Computed values

Compound & Symmetry & Functional & Volume per atom [Å^3/atom] & observed \\
\hline
tetragonal Ba$_2$Zn$_5$Si$_3$ & P4mm & r2SCAN & 20.7 & - \\
orthorhombic La$_2$Si$_2$I & Imma & r²SCAN+rVV10 & 29.3 & - \\
monoclinic Rb$_2$ReF$_7$ & C2/c & r2SCAN & 16.6 & - \\
orthorhombic YSc$_2$IO$_8$ & Cmmm & r2SCAN & 12.6 & - \\
RbAg2AsO4 & I-42m & r2SCAN & 15.9 & - \\
Ti5RhSb2 & I4/mcm & r2SCAN & 17.9 & volume 18.26 Å³/atom (diffraction) \\
tetragonal MgNiPtZn & I-4m2 & r2SCAN & 13.7 & - \\
orthorhombic Ti$_2$Te & Cmcm & r2SCAN & 18.2 & - \\